Simulation summary

Crystal, Symmetry, Case, lab value, Functional, Remark, Result
hexagonal palladium monotelluride, -, -, "density 9.18 g/cm³ (kotulskite, nickeline type), a = 4.152, c = 5.672 Å (NiAs type, 298 K)", DFT-r2SCAN, -, theoretical density 8.930 g/cc; mean nearest-neighbour distance 2.810 Å; a 4.184 Å; c-axis length 5.741 Å; average distance d_avg from Pd to the 8 nearest atoms 2.825 Å
CaCuBi, F-43m, -, -, DFT-HSE06, doubtful: it includes the strain energy of another functional's geometry, formation energy per atom -0.6 eV/atom
tetragonal Tm2PdPtSb2, #115, 1 + 1 superlattice, -, MACE-MPA-0 (machine-learned potential), -, G_Hill 45.08 GPa; VRH Young's modulus 117.9 GPa; Voigt-Reuss-Hill Poisson ratio ν_VRH 0.307; aggregate compressional wave velocity V_P 3.934 km s⁻¹; polycrystalline transverse sound velocity 2.075 km s⁻¹; Θ_D (elastic) 241.7 K
orthorhombic TaSi, #62, -, -, DFT-r2SCAN, -, volume 15 Å³ per atom
rhombohedral Zn2Cd2SeTe3, #160, 2 + 2 superlattice, -, DFT-HSE06, -, optical transition energy (median) 5.417 eV
InSb2Te4, -, "two-dimensional crystal, two layers, parallel, Te over Te", -, r2SCAN+D3(BJ), -, interlayer binding energy of the bilayer 0.205 J/m2
trigonal Li2TaNbO4, #164, 2 + 2 superlattice, -, DFT-HSE06, -, volume 9 Å³ per atom
monoclinic ordered Ba0.5Sr0.5Sb2, #6, 1 + 1 superlattice, -, DFT (LDA), doubtful: it includes the strain energy of another functional's geometry, formation energy per atom -0.8 eV/atom
orthorhombic Pt2Pd2Ni2AlGa, #47, 1 + 1 superlattice, -, PET-OMat-S (machine-learned potential), -, formation energy per atom -0.5 eV/atom
Ti6SnGeN2, Amm2, 1 + 1 superlattice, -, DFT-PBEsol, -, formation energy per atom -1.2 eV/atom
orthorhombic InSe (indium monoselenide), #58, -, "InSe (phase not stated): formation enthalpy -28.2 kcal/mol (298 K, combustion calorimetry)", vdW-DF3-opt1, doubtful: it relaxed to a cell whose proportions differ from the given one's by over 8%, formation energy per atom -0.5 eV/atom
Sr2LiCuP2, Pmm2, 1 + 1 superlattice, -, DFT-r2SCAN, -, B_0 56 GPa
tetragonal Ag2ZnGeTe4, #82, -, -, PET-OMat-S (machine-learned potential), -, B_0 40 GPa
GdYIn2Al4, P4/mmm, 1 + 1 superlattice, -, DFT-PBEsol, -, B_0 72 GPa
tetragonal Hf4MnFe3, #123, -, -, DFT-PBEsol, -, spin polarization near the Fermi level -14.67 %; maximum spin magnetic moment on a single atom 0.437 Bohr magnetons
Ca2AgO3, C2/m, -, -, DFT-r2SCAN, -, volume 14 Å³ per atom
tetragonal SrZn2Bi2, #139, -, -, PET-OMat-S (machine-learned potential), -, elastic stiffness c44 17.52 GPa; frequency of the highest optical mode at Γ in the computed cell 219.7 1/cm; Voigt-Reuss-Hill Poisson ratio ν_VRH 0.377
monoclinic K2CAs2, #12, -, -, DFT-HSE06, -, mean shortest distance from K to any other atom 3.046 Å
orthorhombic ordered Ta0.5Nb0.5N, #25, 1 + 1 superlattice, -, DFT-PBEsol, -, volume 11 Å³ per atom
tetragonal Cu2PdAuSn2, #129, 2 + 2 superlattice, -, DFT-PBEsol, -, formation energy per atom -0.2 eV/atom
cubic V6GaNi, #200, 1 + 1 superlattice, -, DFT (LDA), -, calculated bandgap energy 0.0 eV
trigonal BaInSnH, #156, -, -, DFT-HSE06, -, volume 27 Å³ per atom
Pt2Al, I4/mmm, -, Pt2Al (Pmma): formation enthalpy -264 kJ/mol (quoted from the de Boer 1988 and Pretorius 1991 compilations), DFT-PBEsol, -, formation energy per atom -0.8 eV/atom
orthorhombic Fe4Co2MnNi, #47, 1 + 1 superlattice, -, DFT-PBEsol, doubtful, DOS within ~0.4 eV of E_F 1.200 states/eV per atom; spin polarization near the Fermi level -13.12 %; maximum spin magnetic moment on a single atom 2.420 Bohr magnetons
monoclinic TiNbW2C3, #10, 2 + 2 superlattice, -, DFT-PBEsol, -, formation energy per atom -0.5 eV/atom
orthorhombic Ta4ReWCr2, #25, -, -, DFT-PBEsol, -, volume 15 Å³ per atom
monoclinic Zr2Ti2TeSSe6, #6, 1 + 1 superlattice, -, rev-vdW-DF2, -, formation energy per atom -1.2 eV/atom
trigonal HfRh2AsP, #156, 3 + 3 superlattice, -, PET-OMat-S (machine-learned potential), -, formation energy per atom -0.8 eV/atom
monoclinic RbCu2Cl2I, #11, -, -, DFT-PBEsol, -, electron band mass 0.36 m_0
B2 VRu, #221, -, -, SevenNet-l3i5 (machine-learned potential), -, formation energy per atom -0.2 eV/atom
tetragonal SrCuGaN, #129, -, -, DFT-HSE06, -, volume 17 Å³ per atom
tetragonal Al3SbTe2, #139, -, -, DFT-PBEsol, -, volume 24 Å³ per atom